Simulation summary

Crystal  Space group  System  measured  Method  Remark  Volume [Å3/atom]
Pb₅CdS₆  #12  -  -  PBEsol  -  24.7
BeTe  F-43m  +1.5% uniaxial strain along [001]  -  r²SCAN  -  22.9
Ti6FeRuRh4  I4/mmm  -  -  SevenNet-l3i5 (machine-learned potential)  doubtful: it relaxed to a cell whose proportions differ from the given one's by over 8%  14.7
CaAuInGa  #12  -  -  HSE06  -  21.8
ordered Sn₀.₂₅Si₀.₂₅Ge₀.₅  #25  -  -  PET-OMat-S (machine-learned potential)  -  25.9
AuGaSn  #216  -  -  LDA  -  21.2
HfZrAl  #194  -  -  r²SCAN+rVV10  -  20.0
MgLa  #129  -  MgLa (Pm-3m): volume 31.05 Å³/atom (diffraction)  PBEsol  -  29.0
Pb₂SnS₃  #71  +0.5% isotropic strain within the (010) plane  -  r²SCAN  -  26.2
TaPtGa  #194  -  -  r²SCAN+rVV10  -  15.6
CdCuOS  #129  -0.75% isotropic strain within the (100) plane  -  SevenNet-0 (machine-learned potential)  -  15.7
Al₅N₂P₂As  #160  uniaxial strain ε = -3% along [1-100]  -  r²SCAN  -  16.3